First-principles data

an estimate of Ce³⁺'s light (PBEsol ΔSCF and a learned potential's force constants) predicts that Gd2SiO5 in P21/c has a predicted Stokes shift ΔS of the Ce³⁺ activator of 0.18 eV and an estimated spectral width of each of the two luminescence bands of trivalent cerium at 300 K of 174 meV. an estimate of Ce³⁺'s light (r2SCAN+U ΔSCF and a learned potential's force constants) gives Ba2 Ca1 O6 Te1 in Fm-3m a predicted Stokes shift ΔS of the Ce³⁺ activator of 0.27 eV and an estimated spectral width of each of the two luminescence bands of trivalent cerium at 300 K of 241 meV. an estimate of Ce³⁺'s light (r2SCAN+U ΔSCF and a learned potential's force constants) gives B2 Gd2 Ge1 O8 in Pbcn a predicted Stokes shift ΔS of the Ce³⁺ activator of 0.44 eV and an estimated spectral width of each of the two luminescence bands of trivalent cerium at 300 K of 272 meV. an estimate of Ce³⁺'s light (r2SCAN+U ΔSCF and a learned potential's force constants) predicts that Ca5(AsO4)3Cl in P63 has a predicted Stokes shift ΔS of the Ce³⁺ activator of 0.45 eV and an estimated spectral width of each of the two luminescence bands of trivalent cerium at 300 K of 266 meV. an estimate of Ce³⁺'s light (PBEsol ΔSCF and a learned potential's force constants) gives Bi1 Ca1 Cl1 O2 in P21/m a predicted Stokes shift ΔS of the Ce³⁺ activator of 0.40 eV and an estimated spectral width of each of the two luminescence bands of trivalent cerium at 300 K of 266 meV. an estimate of Ce³⁺'s light (r2SCAN+U ΔSCF and a learned potential's force constants) gives Ac1 Cl4 La3 O4 in Pmm2 a predicted Stokes shift ΔS of the Ce³⁺ activator of 0.70 eV and an estimated spectral width of each of the two luminescence bands of trivalent cerium at 300 K of 331 meV. an estimate of Ce³⁺'s light (PBEsol ΔSCF and a learned potential's force constants) gives CaSiF6 in R-3 a predicted Stokes shift ΔS of the Ce³⁺ activator of 0.11 eV and an estimated spectral width of each of the two luminescence bands of trivalent cerium at 300 K of 137 meV. an estimate of Ce³⁺'s light (r2SCAN+U ΔSCF and a learned potential's force constants) predicts that Al2 P4 Sr3 in C2/c has a predicted Stokes shift ΔS of the Ce³⁺ activator of 0.16 eV and an estimated spectral width of each of the two luminescence bands of trivalent cerium at 300 K of 155 meV. an estimate of Ce³⁺'s light (r2SCAN+U ΔSCF and a learned potential's force constants) predicts that Ba1 Ga2 Se4 in Cccm has a predicted Stokes shift ΔS of the Ce³⁺ activator of 0.08 eV and an estimated spectral width of each of the two luminescence bands of trivalent cerium at 300 K of 107 meV. an estimate of Ce³⁺'s light (r2SCAN+U ΔSCF and a learned potential's force constants) gives Al5 La9 S21 in R3 a predicted Stokes shift ΔS of the Ce³⁺ activator of 0.22 eV and an estimated spectral width of each of the two luminescence bands of trivalent cerium at 300 K of 184 meV. an estimate of Ce³⁺'s light (r2SCAN+U ΔSCF and a learned potential's force constants) gives Ba1 F6 Si1 in F-43m a predicted Stokes shift ΔS of the Ce³⁺ activator of 0.24 eV and an estimated spectral width of each of the two luminescence bands of trivalent cerium at 300 K of 190 meV. an estimate of Ce³⁺'s light (PBEsol ΔSCF and a learned potential's force constants) gives Br6 Gd1 K1 Na2 in R3 a predicted Stokes shift ΔS of the Ce³⁺ activator of 0.12 eV and an estimated spectral width of each of the two luminescence bands of trivalent cerium at 300 K of 134 meV. an estimate of Ce³⁺'s light (r2SCAN+U ΔSCF and a learned potential's force constants) predicts that O9 Sc4 Sr3 in R3 has a predicted Stokes shift ΔS of the Ce³⁺ activator of 0.62 eV and an estimated spectral width of each of the two luminescence bands of trivalent cerium at 300 K of 330 meV. an estimate of Ce³⁺'s light (r2SCAN+U ΔSCF and a learned potential's force constants) predicts that Ca5 O6 Zn1 in C2/m has a predicted Stokes shift ΔS of the Ce³⁺ activator of 0.25 eV and an estimated spectral width of each of the two luminescence bands of trivalent cerium at 300 K of 210 meV. an estimate of Ce³⁺'s light (r2SCAN+U ΔSCF and a learned potential's force constants) predicts that strontianite (SrCO3) has a predicted Stokes shift ΔS of the Ce³⁺ activator of 0.28 eV and an estimated spectral width of each of the two luminescence bands of trivalent cerium at 300 K of 211 meV. an estimate of Ce³⁺'s light (r2SCAN+U ΔSCF and a learned potential's force constants) gives Sr4PI5 in C2/m a predicted Stokes shift ΔS of the Ce³⁺ activator of 0.22 eV and an estimated spectral width of each of the two luminescence bands of trivalent cerium at 300 K of 182 meV. an estimate of Ce³⁺'s light (r2SCAN+U ΔSCF and a learned potential's force constants) predicts that Ga1 O5 Sr1 Ta1 in C2/c has a predicted Stokes shift ΔS of the Ce³⁺ activator of 0.44 eV and an estimated spectral width of each of the two luminescence bands of trivalent cerium at 300 K of 278 meV. an estimate of Ce³⁺'s light (r2SCAN+U ΔSCF and a learned potential's force constants) gives Ba4 Hf1 O6 in R-3c a predicted Stokes shift ΔS of the Ce³⁺ activator of 0.36 eV and an estimated spectral width of each of the two luminescence bands of trivalent cerium at 300 K of 246 meV. an estimate of Ce³⁺'s light (r2SCAN+U ΔSCF and a learned potential's force constants) gives CaZn2(PO4)2 in P-1 a predicted Stokes shift ΔS of the Ce³⁺ activator of 0.25 eV and an estimated spectral width of each of the two luminescence bands of trivalent cerium at 300 K of 201 meV. an estimate of Ce³⁺'s light (r2SCAN+U ΔSCF and a learned potential's force constants) gives Cs1 Gd1 Mg1 S3 in Cmcm a predicted Stokes shift ΔS of the Ce³⁺ activator of 0.15 eV and an estimated spectral width of each of the two luminescence bands of trivalent cerium at 300 K of 154 meV. an estimate of Ce³⁺'s light (r2SCAN+U ΔSCF and a learned potential's force constants) gives Y3O4Br in Cmcm a predicted Stokes shift ΔS of the Ce³⁺ activator of 0.20 eV and an estimated spectral width of each of the two luminescence bands of trivalent cerium at 300 K of 198 meV. an estimate of Ce³⁺'s light (PBEsol ΔSCF and a learned potential's force constants) gives B2 S6 Sr3 in C2/c a predicted Stokes shift ΔS of the Ce³⁺ activator of 0.38 eV and an estimated spectral width of each of the two luminescence bands of trivalent cerium at 300 K of 238 meV. an estimate of Ce³⁺'s light (r2SCAN+U ΔSCF and a learned potential's force constants) predicts that Rb2LiYI6 in Fm-3m has a predicted Stokes shift ΔS of the Ce³⁺ activator of 0.08 eV and an estimated spectral width of each of the two luminescence bands of trivalent cerium at 300 K of 108 meV. an estimate of Ce³⁺'s light (r2SCAN+U ΔSCF and a learned potential's force constants) gives calcite CaCO3 in R-3c a predicted Stokes shift ΔS of the Ce³⁺ activator of 0.25 eV and an estimated spectral width of each of the two luminescence bands of trivalent cerium at 300 K of 204 meV. an estimate of Ce³⁺'s light (r2SCAN+U ΔSCF and a learned potential's force constants) gives Br1 Se1 Y1 in Pmmn a predicted Stokes shift ΔS of the Ce³⁺ activator of 0.29 eV and an estimated spectral width of each of the two luminescence bands of trivalent cerium at 300 K of 206 meV. an estimate of Ce³⁺'s light (r2SCAN+U ΔSCF and a learned potential's force constants) predicts that As2 Ba2 O7 in P-1 has a predicted Stokes shift ΔS of the Ce³⁺ activator of 0.37 eV and an estimated spectral width of each of the two luminescence bands of trivalent cerium at 300 K of 245 meV. an estimate of Ce³⁺'s light (PBEsol ΔSCF and a learned potential's force constants) gives In1 O6 Y3 in R-3 a predicted Stokes shift ΔS of the Ce³⁺ activator of 0.20 eV and an estimated spectral width of each of the two luminescence bands of trivalent cerium at 300 K of 199 meV. an estimate of Ce³⁺'s light (r2SCAN+U ΔSCF and a learned potential's force constants) predicts that Sr2OsH6 in Fm-3m has a predicted Stokes shift ΔS of the Ce³⁺ activator of 0.10 eV and an estimated spectral width of each of the two luminescence bands of trivalent cerium at 300 K of 127 meV. an estimate of Ce³⁺'s light (r2SCAN+U ΔSCF and a learned potential's force constants) predicts that La3Ga5ZrO14 in P321 has a predicted Stokes shift ΔS of the Ce³⁺ activator of 0.34 eV and an estimated spectral width of each of the two luminescence bands of trivalent cerium at 300 K of 233 meV. an estimate of Ce³⁺'s light (PBEsol ΔSCF and a learned potential's force constants) predicts that Ga3 Ge2 O14 Sb1 Sr3 in P321 has a predicted Stokes shift ΔS of the Ce³⁺ activator of 0.51 eV and an estimated spectral width of each of the two luminescence bands of trivalent cerium at 300 K of 298 meV.